Simulation summary

TlCdFBr2 [#11] by r2SCAN+rVV10 → me* 0.51 m0
Ga3Al2AsSb4 [R3m], -2.4% uniaxial strain along [0001], other dimensions held by r2SCAN meta-GGA → average nearest-neighbor distance 2.578 Å, d_min(As–first shell) 2.428 Å, distance from As to its farthest first-shell neighbor 2.568 Å
NaSnS2 [#166] by r2SCAN+SOC → volume 22.0 Å³/atom
YIn2AlN4 [#65], in the unit cell of ScIn2AlN4 by DFT (PBEsol) → theoretical band gap 0.86 eV
Nb2C [P-3m1], +2.4% biaxial strain in the (10-10) plane by DFT (PBEsol) → volume 14.1 Å³/atom
MoCu3 [#123], in the unit cell of TaCu3 by WC → near-Fermi-level density of states (DOS, window half-width ≈ 0.2 eV) 0.648 states/eV per atom, mean Fermi speed 4.500 10⁵ m/s
GdIr3Pt2 [P6/mmm] by DFT (PBEsol) → mass per unit volume 18.02 g/cm^3, average nearest-neighbor distance 2.699 Å, a-axis lattice constant 5.248 Å, c lattice constant 4.342 Å, Gd-site bond length averaged over the 18 nearest neighbours 3.280 Å
KBe2BO3F2 [R32], -0.75% biaxial strain in the (10-10) plane by r2SCAN meta-GGA → lowest zone-center optical phonon frequency (negative if imaginary) 79.67 cm^-1, mean electronic dielectric constant ε∞ 2.157, polarization-averaged long-wavelength refractive index 1.468 [measured: unstrained KBe2BO3F2 (R32): refractive index = 1.492 (at 400 nm, in the basal plane)]
Sr2OIBr [Ima2], +1.5% biaxial strain in the (100) plane by HSE06 hybrid DFT → volume 31.4 Å³/atom
Ca2SiSe5 [#8] by optB88-vdW → theoretical band gap 0.42 eV
LuTi2AlGa3 [Fmm2] by HSE06 hybrid DFT → near-Fermi-level density of states (DOS, window half-width ≈ 0.4 eV) 0.545 states/eV per atom, largest normal-mode wavenumber at the simulation cell's Brillouin-zone center 355.4 cm^-1, mixing energy relative to LuTi2Ga4 and LuTi2Al4 in the I4/mmm structure -2.677 meV per atom
Hf3TaN4 [#187] by r2SCAN+SOC → formation energy per atom -1.68 eV atom⁻¹